First-principles data

HSE06 hybrid DFT gives CuIn intermetallic [P6$_{3}$/mmc, hexagonal] (uniaxially strained by -3% along [1$\bar{1}$00]) (remark: doubtful: the k-mesh, or the interpolation on it, may be too coarse; without LO-TO splitting) a highest-frequency Γ mode without LO–TO splitting of 214 cm^-1.

DFT (PBEsol) gives scandium magnesium oxide (Sc$_{3}$MgO) [Pm$\bar{3}$m, cubic] an isotropically averaged Drude plasma energy of 2.852 eV, a mean ρ$_{0}$ × λ over crystal directions of 20.25 10⁻¹⁶ Ω m², a Voigt-Reuss-Hill Poisson ratio ν$_{VRH}$ of 0.207, a polycrystalline P-wave velocity of 7.361 km s⁻¹, a polycrystalline transverse sound velocity of 4.475 km s⁻¹ and a Debye temperature (elastic) of 566.6 K.

DSH gives B$_{2}$AsSb [P$\bar{4}$m2, tetragonal] (+4.5% shear, axes [100] and [001]) a computed bandgap of 1.18 eV.

AK13 gives ZrSi$_{3}$C$_{4}$ [P$\bar{4}$m2, tetragonal] (remark: doubtful) an electron effective mass m* of 0.61 m0.

vdW-DF3-opt1 gives Be$_{2}$Na$_{2}$AsP [C2/m, monoclinic] an atomic volume of 17.7 Å3/atom.

MACE-MPA-0 (machine-learned potential) predicts that RbScHgBr6 [P312] has a formation energy per atom of -1.48 eV per atom.

BEEF-vdW predicts that dinickel silicide (Ni$_{2}$Si) [P$\bar{6}$2m, hexagonal] has an atomic volume of 11.1 Å3/atom. Experiment gives Ni2Si (P63/mmc) a volume of 10.22 Å³/atom (diffraction).

MS1 gives zinc silicon nitride (ZnSiN$_{2}$) [R3m, rhombohedral] an electron effective mass m* of 0.23 m0.

HSE06 hybrid DFT gives Zn$_{2}$Cd$_{3}$Se$_{2}$Te$_{3}$ [Imm2, orthorhombic] (+1% biaxial strain parallel to (010)) a cell parameter a of 4.426 angstrom, a cell parameter along the b axis of 4.364 angstrom, a lattice constant c of 31.51 angstrom, a ρ$_{calc}$ of 5.505 g cm⁻³, a mean NN distance of 2.679 angstrom and a shortest bond length from Te to its first coordination sphere of 2.663 angstrom.

DFT (PBEsol) predicts that VTiSiGe3 [C2] has a wavenumber of the lowest-lying optical phonon at the Brillouin zone centre (negative if imaginary) of 110.1 cm^-1, an electron-phonon coupling strength λ of 0.211 and an electron mean free path at 300 K of 12.30 nm.

HSEsol predicts that ZrHfSi$_{2}$O$_{8}$ [I$\bar{4}$, tetragonal] (under biaxial strain of +2.4% in the (001) plane, other dimensions fixed) has a computed direct band gap of 5.946 eV.

DFT (PBEsol) predicts that Ir$_{2}$CoNi intermetallic [C2/m, monoclinic] (uniaxially strained by +0.75% along [100]) has a density of states N(E) averaged over approximately E$_{F}$ ± 0.2 eV of 1.365 states/eV per atom, an average v$_{F}$ of 3.272 10⁵ m/s, a spin polarization near E$_{F}$ of -12.09 %, a maximum site-projected spin moment of 1.542 μB, a strain energy per atom of 0.974 meV atom⁻¹ and a uniaxial stress (tension positive) of 3.274 GPa.

r2SCAN+rVV10 gives SiSn [C2/c] a computed bandgap of 0.38 eV.

DFT (PBEsol) predicts that scandium indium hafnium selenide (Sc$_{3}$In$_{3}$HfSe$_{8}$) [R$\bar{3}$m, rhombohedral] (remark: without LO-TO splitting) has a highest-frequency Γ mode without LO–TO splitting of 269 cm^-1.

r2SCAN+SOC predicts that HfIn intermetallic [P4/nmm, tetragonal] has an atomic volume of 22.5 Å3/atom.

LDA (VWN) gives K3Sc3Se2STe3 [Cm] a computed bandgap of 0.74 eV.

mBEEF gives MgCd$_{4}$Se$_{4}$Te [Imm2, orthorhombic] a computed direct band gap of 1.306 eV.

r2SCAN meta-GGA gives tin hafnium oxide (SnHf$_{3}$O$_{8}$) [Immm, orthorhombic] a wavenumber of the lowest-lying optical phonon at the Brillouin zone centre (negative if imaginary) of 64.84 cm^-1.

DFT (PBEsol) gives Zn$_{4}$BeS$_{2}$Se$_{3}$ [R3m, rhombohedral] a formation energy per atom of -0.72 eV per atom.

r2SCAN meta-GGA gives CdInGaSe2Te2 [C2] (at 2 GPa) a cell parameter a of 8.419 angstrom, a cell parameter along the b axis of 11.27 angstrom, a lattice constant c of 6.041 angstrom, a ρ$_{calc}$ of 5.665 g cm⁻³, a mean NN distance of 2.530 angstrom and a shortest bond length from Ga to its first coordination sphere of 2.421 angstrom.

HISS predicts that FrK2TaO4 [I-42m] has an electron effective mass m* of 0.48 m0.

PET-OMat-S (machine-learned potential) gives B7N4Sb3 [I-4m2] an atomic volume of 11.2 Å3/atom.

PBEsol on HSE06 bands with spin–orbit coupling gives indium aluminum phosphide (InAl$_{2}$P$_{3}$) [I$\bar{4}$m2, tetragonal] a directionally averaged electron mobility at 300 K of 383.0 cm2/V·s, an electron mobility perpendicular to the c axis at 300 K of 330.2 cm2/V·s, a μ$_{e}$ along c at 300 K of 488.8 cm2/V·s, a directionally averaged hole mobility at 300 K of 173.8 cm2/V·s, an in-plane (ab) hole mobility at 300 K of 178.9 cm2/V·s and a hole mobility parallel to c at T = 300 K of 163.5 cm2/V·s.

DFT-LDA gives AgCuB$_{2}$S$_{4}$ [I$\bar{4}$, tetragonal] (remark: doubtful: it includes the strain energy of another functional's geometry) an enthalpy of mixing ΔH$_{mix}$ from the I$\bar{4}$2d end members CuBS$_{2}$ and AgBS$_{2}$ of 28.43 meV atom⁻¹.